yttrium tungsten oxide (Y6WO12) (space group R-3, rhombohedral), biaxially strained by -1.5% in the (11-20) plane / r2SCAN / strain normal to the (11-20) plane: 1.379 %
HfGaAl (space group P-6m2) / SCAN / density of states within about 0.2 eV of the Fermi level: 0.387 states/eV per atom / mean Fermi velocity: 6.766 10⁵ m/s
NbGa (space group Cmmm) / r2SCAN / volume: 16.5 Å³ per atom
Ta2SrS4O2 (space group C2, monoclinic) / RS-DDH / calculated band gap: 2.84 eV
Ta-Cr-Co compound Ta2CrCo (space group Fm-3m, cubic) / LAK / magnetic moment: 0.27 μB per atom
BaAg2Pb2 (space group I4/mmm) / PBEsol / lowest optical phonon at the zone centre (negative if imaginary): -30.11 cm⁻¹
HfP2O6F2 (space group P-3m1, trigonal) / HSE06+D3 / volume: 13.9 Å³ per atom
palladium lead fluoride (PdPbF6) (space group R-3, rhombohedral) / HSE12s+SOC (remark: doubtful: it relaxed to a cell whose proportions differ from the given one's by over 8%) / volume: 19.2 Å³ per atom
potassium tin magnesium telluride (K2SnMg2Te4) (space group C2/m, monoclinic) / r2SCAN (remark: without LO-TO splitting) / highest zone-center phonon: 296 cm⁻¹
MgCN2 (space group R-3m, rhombohedral), [11-20] axis strained uniaxially by -2.4% / r2SCAN / energy relative to the unstrained cell: 3.015 meV/atom / uniaxial stress, positive in tension: -3.496 GPa
SO3 (space group P21/c), +0.75% biaxial strain in the (001) plane / r2SCAN+D3(BJ) / lattice constant a: 6.144 Å / lattice constant b: 4.077 Å / lattice constant c: 8.939 Å / density: 2.534 g/cm³ / mean distance to the nearest neighbour: 1.463 Å / shortest distance from O to its first shell of neighbours: 1.408 Å; vs measured: SO3 (P21/c): a = 6.2, b = 4.06, c = 9.31 Å (X-ray diffraction, on the paper's own axes); unstrained SO3 (asbestos-like form, P21/c): density 2.42 g/cm³
Ti-Ag compound TiAg (space group Pmma, orthorhombic), biaxially strained by -2.4% in the (010) plane / EAM (force field) / lowest optical phonon at the zone centre (negative if imaginary): 76.57 cm⁻¹
AlIn2AsSb2 (space group P3m1, trigonal) / PET-OMat-S (machine-learned potential) / formation energy: -0.17 eV per atom
scandium aluminum nitride (ScAlN2) (space group P4/mmm, tetragonal), biaxially strained by +2.4% in the (001) plane / HSE06 / lattice constant a: 3.117 Å / lattice constant c: 4.246 Å / density: 4.024 g/cm³ / mean distance to the nearest neighbour: 2.123 Å / shortest distance from Sc to its first shell of neighbours: 2.123 Å / longest distance from Sc to its first shell of neighbours: 2.204 Å
Sn5GeAs6 (space group Cm) / r2SCAN+D3(BJ) / formation energy: -0.07 eV per atom
cesium lead fluoride (Cs2PbF6) (space group P-3m1, trigonal), at 6 GPa / r2SCAN / volume: 17.0 Å³ per atom
Sr-Y-Al-Ga compound SrYAl3Ga (space group R3m, rhombohedral) / r2SCAN / calculated band gap: 0.00 eV
lead cadmium telluride (Pb6CdTe7) (space group I4/mmm, tetragonal) / PET-OMAD-S (machine-learned potential) / formation energy: -0.35 eV per atom
molybdenum vanadium sulfide (MoV2S6) (space group R-3, rhombohedral), [11-20] axis strained uniaxially by +0.8% / r2SCAN+rVV10 / lowest optical phonon at the zone centre (negative if imaginary): -48.57 cm⁻¹
HfBiFeCaO6 (space group R3, rhombohedral) / r2SCAN (remark: not the ground state) / magnetic moment: 0.50 μB per atom
hafnium zirconium nitride (HfZr5N6) (space group P4/mmm, tetragonal) / HSE06 / volume: 11.8 Å³ per atom
potassium indium sulfide (KInS2) (space group R3m, rhombohedral) / LDA / formation energy: -1.04 eV per atom
CV2 (space group P-3m1, trigonal), [0001] axis strained uniaxially by +2% / HSE12 / volume: 10.5 Å³ per atom; vs measured: unstrained CV2 (Pbcn): volume 10.99 Å³/atom (diffraction)
Heusler AlRu2Ta / PBEsol / formation energy: -0.72 eV per atom